At the HSE06 level, Ga3O4F (space group Pnnm, No. 58) shows a computed energy band gap of 4.81 eV.
As measured, CdTe (P63mc) has a band gap of 1.47 eV (film, UV-Vis absorption). At the DD-RSH-CAM with spin-orbit coupling level, hexagonal CdTe shows a computed energy band gap of 1.72 eV.
According to PBE0, Lu7YInAl7O24 (space group P-1, No. 2) has a computed energy band gap of 6.64 eV.
At the r²SCAN level, In8W7Se14S8 (space group P-6, No. 174) shows a computed energy band gap of 0.57 eV.
According to HSE06, CuSiB6 (space group Cmce, No. 64) has a computed energy band gap of 1.52 eV.
According to r²SCAN, Ni2PtCu2Al5 intermetallic (space group P3m1, No. 156) has a computed energy band gap of 0.00 eV.
At the HSE06 level, RbKCuVSe4 (space group P2/c) shows a computed energy band gap of 1.57 eV.
At the HSE06 level, Rb2CuZn2Ga2AlS8 (space group Cc, No. 9) shows a computed energy band gap of 3.06 eV.